1. In2AsAl2P5 [I-4m2]: PBEsol (remark: without LO-TO splitting) highest phonon wavenumber at q = 0 (without LO–TO splitting) 394 cm-1
2. SmCoSi [P4/nmm], at 3 GPa: r²SCAN atomic volume 18 Å^3/atom
3. Fe$_2$LaSi [P6$_3$/mmc, No. 194]: r²SCAN lattice parameter a 4.098 Å, unit-cell edge length c 10.35 Å, theoretical density 6.151 g/cc, mean nearest-neighbour distance 2.498 Å
4. CuInIrTi [F$\bar{4}$3m, No. 216]: HSE06 DOS within ~0.2 eV of E$_F$ 0.616 states/eV per atom, average band velocity magnitude at E$_F$ 4.053 10⁵ m/s
5. F$_2$MnNiO$_2$ [Cmmm, No. 65]: HSE06 (remark: not the ground state) magnetic moment per atom 0.8 Bohr magnetons per atom
6. C$_{28}$H$_{30}$O$_2$S$_2$ [P$\bar{1}$, No. 2], at 4 GPa: GLLB-SC harmonic average of the effective mass of holes over crystal directions 1.722 m_e
7. MoNbSi [Pnma, No. 62], at 5 GPa: r²SCAN DOS within ~0.4 eV of E$_F$ 0.626 states/eV per atom
8. Cr2TaWN4 [P3]: r²SCAN (remark: doubtful: it includes the strain energy of another functional's geometry) ΔH$_f$ -0.5 eV per atom
9. carbon dioxide [P4$_2$/mnm, No. 136], at 2 GPa: rVV10 (remark: doubtful: two programs disagree under rVV10) harmonic average of the effective mass of holes over crystal directions 2.359 m_e
10. NbPdTa [P4/nmm, No. 129]: HSE06 (remark: doubtful: it includes the strain energy of another functional's geometry) ΔH$_f$ -0.3 eV per atom
11. Al$_4$Ga$_3$InN$_8$ [P3m1, No. 156], at 12 GPa: PBEsol conduction-band effective mass 0.35 m_e
12. CoITe [P2$_1$/m, No. 11]: rev-vdW-DF2 B$_0$ 32 GPa
13. Al$_6$MoRu$_2$ [Fmmm, No. 69], +1% biaxial strain in the (001) plane: PBEsol calculated bandgap energy 0.0 eV
14. 2H-copper(I) gallium oxide [P6$_3$/mmc, No. 194]: HSE06 calculated bandgap energy 2.4 eV [experiment: CuGaO2 (delafossite): optical gap = 3.6 eV (direct absorption edge)]
15. AlInS$_2$Te$_2$Zn [C2, No. 5]: HSE06@PBE calculated bandgap energy 1.7 eV
16. Cu$_2$GeSe$_4$Sr [I$\bar{4}$2m, No. 121]: SevenNet-l3i5 (machine-learned potential) stiffness matrix element C44 11.65 GPa, ν (Hill average) 0.381, speed of sound (longitudinal, polycrystalline) 3.236 km/s, shear sound speed (polycrystalline) 1.418 km/s, Debye temperature Θ$_D$ from the average sound velocity 164.8 K [experiment: Cu2GeSe4Sr (Ama2): Debye temperature = 240 K (polycrystal, calorimetric, Cp/T against T^2)]
17. Ba$_2$NiPtSb$_2$ [P$\bar{6}$m2, No. 187]: r²SCAN atomic volume 29 Å^3/atom
18. C$_{10}$H$_{10}$Br$_2$N$_2$Pd [C2/m, No. 12], -3% biaxial strain in the (100) plane, other dimensions held: HSE06 calculated bandgap energy 3.4 eV
19. CrRh$_6$Y [P4/mmm, No. 123]: PET-OMat-S (machine-learned potential) atomic volume 15 Å^3/atom
20. disodium peroxide [Cmce, No. 64]: LDA atomic volume 12 Å^3/atom [experiment: NaO (P-62m): volume = 12.40 Å³/atom (diffraction)]
21. Fe$_3$N$_4$Ni [P$\bar{4}$3m, No. 215]: rSCAN reflectance R at λ = 589 nm 66.43 %, refractive index at a wavelength of 589 nm 2.662, absorption index k at 589 nm 4.279, refractive index at a wavelength of 193 nm 1.155, absorption index k at 193 nm 1.593
22. A15 Cr$_3$Rh, -1% biaxial strain in the (001) plane: r²SCAN theoretical density 8.986 g/cc, mean nearest-neighbour distance 2.340 Å, minimum distance from Rh to its nearest neighbors 2.547 Å, maximum first-shell bond length around rhodium 2.573 Å, relative change in the (001) interplanar spacing 0.742 %
23. AlB2-type chromium diboride: r²SCAN B$_0$ 245 GPa [experiment: bulk modulus = 240.2 GPa (single crystal, 300 K, rectangular parallelepiped resonance)]
24. Al$_5$CoTi$_2$ [P4/mmm, No. 123], at 1.5 GPa: PBEsol magnetic moment per atom 0.1 Bohr magnetons per atom
25. Sn2S3Se [C2/m]: r2SCAN+D3(BJ) ΔH$_f$ -0.5 eV per atom
26. Hf$_{11}$Ru [Immm, No. 71], -2.4% biaxial strain in the (010) plane: MACE-MPA-0 (machine-learned potential) atomic volume 21 Å^3/atom
27. copper(I) aluminate [R3m, No. 160]: r²SCAN DOS within ~0.2 eV of E$_F$ 0.353 states/eV per atom, average band velocity magnitude at E$_F$ 1.137 10⁵ m/s
28. CaF$_5$Ni [Immm, No. 71]: AM05 (remark: doubtful: it includes the strain energy of another functional's geometry) ΔH$_f$ -2.6 eV per atom
29. ScIrRuB2 [I-4m2]: PBEsol lowest optical phonon frequency at Γ (imaginary shown as negative) 163.3 cm-1
30. Al$_7$Ba$_2$InIr$_2$ [P2/m, No. 10]: LDA (remark: doubtful) DOS within ~0.4 eV of E$_F$ 0.333 states/eV per atom
31. NbPt$_3$ [Pm$\bar{3}$m, No. 221], on the lattice of NbIr3: r²SCAN calculated bandgap energy 0.0 eV
32. monoclinic NaSbS2 [C2/c], started as P-1: r²SCAN shortest Na nearest-neighbor distance 2.916 Å